Computed values

[DFT-r2SCAN] benitoite-type BaSi4O9: E_f = -3.1 eV per atom
[DFT-PBEsol] δ-Pd2Al3, aluminum-site zirconium (6-fold site), 3.7% Zr: DOS near E_F (about ±0.4 eV) = 0.249 states/eV per atom
[HISS] Bi2Sb2Se3Te3, S substituting for Se (3-fold site) in a sheet, 1 in 6: theoretical maximum bandgap in the neighbourhood of the Fermi energy = 0.995 eV, theoretical HOMO-LUMO energy gap ΔE_HL = 0.995 eV
[DFT-r2SCAN] Ba2OsInO6 (space group No. 225), neutral indium-site vacancy, 40-atom cell (remark: not the ground state): theoretical maximum bandgap in the neighbourhood of the Fermi energy = 0.238 eV, theoretical HOMO-LUMO energy gap ΔE_HL = 0.000 eV
[HLE16] magnesium orthosilicate (Mg2SiO4) (space group No. 164), silicon-site iron, 1 in 6: theoretical maximum bandgap in the neighbourhood of the Fermi energy = 2.883 eV [experiment: undoped Mg2SiO4 (Pnma): optical gap = 8.4 eV (optical absorption and reflectivity)]
[BEEF-vdW] TiCr6P4 (space group No. 187), phosphorus-site arsenic (6-fold site), 12.5% As: DOS near E_F (about ±0.4 eV) = 0.989 states/eV per atom
[PET-MAD-S 1.6 (machine-learned potential)] Nb10AgAu (space group No. 12): Hill shear modulus = 41.87 GPa, VRH-averaged elastic modulus E = 114.6 GPa, highest Γ-point phonon frequency of the simulation cell = 208.2 1/cm, enthalpy of mixing ΔH_mix from the Cmmm end members Nb5Ag and Nb5Au = -2.748 meV per atom, Poisson's ratio from the Hill-averaged bulk and shear moduli = 0.369, longitudinal sound velocity v_l (polycrystalline) = 4.602 km s⁻¹
[DFT-PBEsol] Mg4IrRhGe2 (space group No. 187): V/N = 17 Å3/atom